Computed values

GaBAs2 (R3m, rhombohedral) | PBE | cell volume per atom: 18.8 A^3/atom
osbornite (TiN), (001) plane strained biaxially by -0.75% | PBEsol | calculated density: 5.587 g/cm^3 | mean nearest-neighbour distance: 2.087 angstrom | shortest center-to-vertex distance in the Ti coordination polyhedron: 2.087 angstrom | largest Ti–ligand distance in the first coordination shell: 2.111 angstrom | strain component in the direction normal to (001): 0.351 % [measured: unstrained TiN (Fm-3m): density = 5.43 g/cm³ (theoretical density)]
Li2AgIn (Fm-3m, cubic) | LDA | cell volume per atom: 15.4 A^3/atom [measured: Li2AgIn (F-43m): volume = 17.74 Å³/atom (diffraction)]
VPt3 (Pm-3m), -0.5% biaxial strain in the (111) plane | PET-OMat-S (machine-learned potential) | cell volume per atom: 14.9 A^3/atom [measured: unstrained VPt3 (Pm-3m): volume = 14.59 Å³/atom (diffraction)]
Ti3Nb3Al2C4 (P3m1, trigonal), +2% strain applied along the [11-20] axis | PBEsol | average lateral strain: -0.475 %
YSc4In3N8 (Pm, monoclinic), (001) plane strained biaxially by -2% | PBEsol | calculated Eg (direct): 1.053 eV
Sn2CGe (P-4m2) | PET-OMAD-S (machine-learned potential) (remark: without LO-TO splitting) | highest optical phonon frequency at Γ: 487 cm^-1
SiO2 (P6_222, hexagonal) | HSE06@PBE | calculated band gap: 7.45 eV [measured: SiO2 (amorphous, fused silica): band gap = 9.0 eV (298 K)]
HgTe (P3221) | r²SCAN+D3(BJ) | cell volume per atom: 31.2 A^3/atom [measured: HgTe (F-43m): volume = 33.85 Å³/atom (diffraction)]
V9Ga10Al2 (C2/m, monoclinic) | PBE | lattice parameter a: 10.34 angstrom | b-axis length: 8.034 angstrom | lattice parameter c: 8.098 angstrom | conventional unit cell angle β: 103.8 degrees
AgCuTa2O6 (R32), -0.5% uniaxial strain along [0001] | PBEsol | average lateral strain: 0.178 %
Fe3Co2Mn (P-3m1), -1% biaxial strain in the (10-10) plane | PBEsol | maximum local spin moment: 2.596 Bohr magnetons | strain energy per atom: 2.744 meV atom⁻¹ | average in-plane stress (σxx + σyy)/2 (tensile > 0): -4.131 GPa